As measured, Mo0.5W0.5S2 (alloy, 2H, P63/mmc) at ambient pressure has a smallest direct gap of 1.94 eV (80 K, reflectance spectroscopy). When WMoS4 in Pmma (at 2 GPa) is calculated with r²SCAN+rVV10, the computed min. direct gap is 1.613 eV.
We ran HSE06@PBE on Pb₂ZnCl₆ in I4/mmm, No. 139 and found that its computed min. direct gap is 4.005 eV.
We ran DFT-PBE on TiGe in F-43m and found that its computed min. direct gap is 0.253 eV.
In the lab, SbI3 (R-3) shows a band gap of 2.3 eV. When SbI₃ in P6₃, No. 173 is calculated with HSE06@PBE, the computed min. direct gap is 2.564 eV.
In the lab, Cd0.25Zn0.75S (alloy, P63mc) shows a band gap of 3.2 eV (film, optical absorption). When CdZn3S4 in P3m1 is calculated with GW (G₀W₀@PBEsol), the computed min. direct gap is 2.614 eV.
When MgSnO₂ in R-3m, No. 166 is calculated with LDA (VWN) (remark: doubtful: the gap is so narrow that the bands may be crossed or inverted), the computed min. direct gap is 1.347 eV.
When Al₃P₂As in P3m1, No. 156 (-3.6% [0001] uniaxial strain, lateral dimensions fixed) is calculated with DFT-PBEsol, the computed min. direct gap is 2.117 eV.
We ran HSE06@PBE on Ga₃NO₃ in P6₃/m, No. 176 (-0.5% (0001) biaxial strain) and found that its computed min. direct gap is 1.502 eV.